Bi₄Al₃In (No. 156), cell parameters taken from InAl₃Sb₄ | r2SCAN (remark: without LO-TO splitting) | highest optical phonon frequency at Γ 326 cm⁻¹
ZrBa₂GeO₆ (No. 123), cell parameters taken from Ba₂ZrSnO₆ | HSE06 | mean nearest-neighbour distance 2.177 angstrom | average Ge-site bond length (6 nearest neighbors) 2.022 angstrom
Hg₂Zn₂SeTe₃ (No. 25) | PET-OMat-S (machine-learned potential) | V/N 31.5 Å³/atom
AlInTiHf (No. 99) | HSEsol | V/N 18.3 Å³/atom
HgNiYGe₂ (No. 119), +2.25% biaxial strain parallel to (001) | r2SCAN+rVV10 | computed electronic band gap 0.00 eV
post-perovskite PtCaO₃ | DD-r2SCANH | computed electronic band gap 2.90 eV
InAlSe3 (C2/m) | SevenNet-l3i5+D3(BJ) (machine-learned potential) | arithmetic mean of the Voigt and Reuss shear moduli 10.90 GPa | E_VRH 28.47 GPa | Poisson's ratio from the Hill-averaged bulk and shear moduli 0.306
Sc₆Y₂N (No. 225) | PBEsol | compression modulus 48 GPa
TiAl₃ (titanium trialuminide) (No. 194) | N12-SX | computed electronic band gap 0.00 eV [expt.: TiAl3 (phase not stated): band gap = 0 eV (metallic, no gap)]
GeS2 (Fdd2), -0.8% uniaxial strain along [010] | HSE12s | V/N 28.4 Å³/atom [expt.: unstrained GeS2 (Fdd2): volume = 24.82 Å³/atom (diffraction)]
MgSnS3 (Pnma) | r2SCAN (remark: doubtful) | average high-frequency dielectric constant 8.541 | n_avg (long-wavelength limit, mean over directions) 2.922
NiCo₂W (No. 123) | PET-OMat-S (machine-learned potential) | lowest optical phonon frequency at Γ (imaginary shown as negative) 120.6 cm⁻¹